Q: What does GGA-PBE give for SnSi3C4 (R3m)?
A: The volume is 12 Å³/atom.

Q: What does AM05 give for HfPtSi2 (Pmn2_1)?
A: The volume is 15 Å³/atom.

Task: estimate the GGA-PBE result for AlInO3 (R3c).
Answer: volume 11 Å³/atom

Q: What does GGA-PBEsol give for Hf2CN (R-3m)?
A: The volume is 12 Å³/atom.

Task: estimate the LDA result for Ti3O5 (Cmcm).
Answer: volume 11 Å³/atom
Experiment gives it a volume of 10.77 Å³/atom (diffraction).

Q: What does GGA-PBEsol give for Ga3AsSb2 (I-4m2)?
A: The volume is 26 Å³/atom.

Task: estimate the GGA-PBE result for B20 CoSi (P213).
Answer: volume 11 Å³/atom

Task: estimate the r²SCAN result for NaYS2 (R-3m).
Answer: volume 23 Å³/atom
Experiment gives NaYS2 (R-3m) a volume of 22.49 Å³/atom (302 K, diffraction).

Q: What does GGA-PBEsol give for Sc2In2AlN5 (R3m)?
A: The volume is 11 Å³/atom.

Q: What does GGA-PBEsol give for Ga4TeSeS2 (Pm)?
A: The volume is 26 Å³/atom.

Task: estimate the GFN1-xTB (tight binding) result for Sn5Si3 (P-43m).
Answer: volume 29 Å³/atom

Q: What does PET-OMAD-S (machine-learned potential) give for Al3GaN4 (Pm)?
A: The volume is 11 Å³/atom.

Task: estimate the PET-OMat-S (machine-learned potential) result for ZnSe.
Answer: volume 24 Å³/atom
In the lab, it shows a volume of 22.55 Å³/atom (diffraction).

Q: What does LDA give for Cd2ZnSeTe2 (Imm2)?
A: The volume is 29 Å³/atom.

Task: estimate the PBE+D3(BJ) result for CuI (P3m1).
Answer: volume 26 Å³/atom
Measurements on CuI (F-43m) find a volume of 29.08 Å³/atom (diffraction).

Q: What does PET-OMAD-S (machine-learned potential) give for InAlSb2 (I-42d)?
A: The volume is 32 Å³/atom.

Q: What does PET-OMat-S (machine-learned potential) give for SmPtSi3 (I4mm)?
A: The volume is 18 Å³/atom.

Task: estimate the LDA result for SnGeSSe (Pm).
Answer: volume 22 Å³/atom

Q: What does GGA-PBE give for Ga5AsSb4 (Imm2)?
A: The volume is 29 Å³/atom.

Task: estimate the PET-OMat-S (machine-learned potential) result for CaHfNP (R3m).
Answer: volume 17 Å³/atom

Q: What does GGA-PBE give for PtPdSi2 (Pmn2_1)?
A: The volume is 15 Å³/atom.

Task: estimate the PBE+D3(BJ) result for GaS (R-3m).
Answer: volume 22 Å³/atom
Experiment gives GaS (P63/mmc) a volume of 21.57 Å³/atom (diffraction).

Task: estimate the PET-MAD-S 1.6+D3(BJ) (machine-learned potential) result for ZrSn3Se2S6 (C2/m).
Answer: volume 24 Å³/atom

Task: estimate the GGA-PBEsol result for NaCl-type LiH.
Answer: volume 8 Å³/atom
Experiment gives it a volume of 8.16 Å³/atom (diffraction).